{"compound": "Mg₃CdO₄", "space_group": "Cm", "system": "P = 2 GPa", "method": "GGA-PBEsol", "volume per atom [A^3/atom]": 12.1}
{"compound": "Ge₂MoCrTe₆", "system": "2D sheet, uniaxial strain of +2% in the sheet plane, transverse to the shortest primitive vector, no Poisson relaxation", "method": "rVV10", "ionization energy [eV]": 5.17}
{"compound": "Ba₂Mn₂Sb₂O", "space_group": "P6₃/mmc", "experiment": "a = 4.71, c = 20.04 Å", "method": "GGA-PBEsol", "remark": "not the ground state", "calculated density [g cm⁻³]": 5.834, "mean nearest-neighbour (NN) spacing [Å]": 2.520, "a-axis length [Å]": 4.644, "c lattice constant [Å]": 19.63, "Sb-site bond length averaged over the 3 nearest neighbours [Å]": 2.768}
{"compound": "Tm₂Co₁₂P₇", "space_group": "P6̄", "method": "GGA-PBE", "a-axis length [Å]": 8.980, "c lattice constant [Å]": 3.564}
{"compound": "Ga₂SbI", "space_group": "P3m1", "method": "rVV10", "volume per atom [A^3/atom]": 35.6}
{"compound": "SnSiO₄", "space_group": "P4̄2₁m", "system": "biaxially strained by +1.5% in the (001) plane", "method": "r²SCAN", "theoretical bandgap [eV]": 2.29}
{"compound": "Sn₅Ge₃O₈", "space_group": "Cm", "system": "P = 0.5 GPa", "method": "r²SCAN+rVV10", "volume per atom [A^3/atom]": 16.1}
{"compound": "Al₂AsP", "space_group": "P3m1", "system": "P3m1 atomic arrangement with 33% mixed pairs", "method": "GGA-PBE", "remark": "doubtful: it includes the strain energy of another functional's geometry", "energy relative to the P3m1 ordering with 17% unlike pairs [meV per atom]": 0.036}
{"compound": "CdHgTe₂", "space_group": "R3m", "system": "[11̄00] axis strained uniaxially by -0.5%", "method": "Stillinger-Weber (force field)", "energy difference ΔE with respect to the unstrained lattice [meV per atom]": 0.121, "uniaxial tensile stress (negative in compression) [GPa]": -0.232}
{"compound": "zinc-blende CdTe", "experiment": "highest zone-centre phonon = 141 cm⁻¹ (Raman scattering)", "method": "GGA-PBE", "remark": "without LO-TO splitting", "ω_max(Γ) [cm^-1]": 131}
{"compound": "Cu3In2GaSe6", "space_group": "P-4m2", "system": "-0.5% biaxial strain in the (001) plane", "method": "revPBE+D3(BJ)", "volume per atom [A^3/atom]": 23.3}
{"compound": "HfMoSeTe₃", "space_group": "P3m1", "system": "biaxially strained by +2% in the (0001) plane", "method": "DFT-LDA", "DOS near EF (about ±0.2 eV) [states/eV per atom]": 0.251}
{"compound": "RbNbN₂", "space_group": "R3̄m", "method": "PET-OMat-S (machine-learned potential)", "GH [GPa]": 76.96, "Hill Young's modulus EH [GPa]": 189.7, "elastic stiffness coefficient c11 [GPa]": 300.3, "elastic stiffness coefficient c12 [GPa]": 73.51, "elastic stiffness coefficient c13 [GPa]": 29.69, "elastic stiffness coefficient c33 [GPa]": 219.8}
{"compound": "cubic KTaO₃", "system": "biaxially strained by -2.4% in the (001) plane", "method": "GGA-PBEsol", "energy difference ΔE with respect to the unstrained lattice [meV per atom]": 25.85, "average in-plane stress (tensile positive) [GPa]": -14.03}
{"compound": "V₃SiO₈", "space_group": "I222", "method": "PBE+U", "largest atomic spin magnetic moment [μB]": 1.170}
{"compound": "ScGaAl2N4", "space_group": "P-42m", "method": "GGA-PBE", "remark": "without LO-TO splitting", "ω_max(Γ) [cm^-1]": 688}
{"compound": "PtNi₂Fe₃", "space_group": "P3m1", "method": "GGA-PBE", "DOS near EF (about ±0.2 eV) [states/eV per atom]": 0.795, "spin polarization near the Fermi level [%]": -62.72, "largest atomic spin magnetic moment [μB]": 2.808}
{"compound": "CaIrO3-type Ga₂O₃", "experiment": "Ga2O3 (β, monoclinic, C2/m): formation enthalpy = -1089.1 kJ/mol, or -2.2576 eV/atom", "method": "PBEsol+D3(BJ)", "remark": "doubtful: it includes the strain energy of another functional's geometry", "enthalpy of formation [eV per atom]": -1.77}
{"compound": "BaCaZrNbO₆", "space_group": "F4̄3m", "method": "GGA-PBEsol", "volume per atom [A^3/atom]": 13.6}
{"compound": "InGaAlAs₃", "space_group": "P3m1", "method": "optB88-vdW", "theoretical bandgap [eV]": 0.00}
{"compound": "Ag₆GeCrS₈", "space_group": "Pm", "method": "GGA-PBE", "remark": "doubtful: it includes the strain energy of another functional's geometry", "enthalpy of formation [eV per atom]": -0.20}
{"compound": "Si₂CGe", "space_group": "Pm", "system": "[001] axis strained uniaxially by +0.8%", "method": "GGA-PBEsol", "volume per atom [A^3/atom]": 15.4}
{"compound": "SrSn2Si2", "space_group": "P-3m1", "method": "MACE-MPA-0 (machine-learned potential)", "GH [GPa]": 9.04, "Hill Young's modulus EH [GPa]": 25.33, "elastic stiffness coefficient c11 [GPa]": 57.23, "elastic stiffness coefficient c12 [GPa]": 50.70, "elastic stiffness coefficient c13 [GPa]": 29.43, "elastic stiffness coefficient c33 [GPa]": 56.43}
{"compound": "CaCdF₄", "space_group": "P4/mmm", "method": "revPBE", "hole conductivity effective mass (directional harmonic mean) [m₀]": 2.080}